First-principles data

formula; case; functional; V/N [Å^3/atom]; lab value
tetragonal ZrO2; -0.8% (001) biaxial strain; GGA-PBEsol; 11.0; unstrained ZrO2 (P42/nmc): volume 11.13 Å³/atom (diffraction)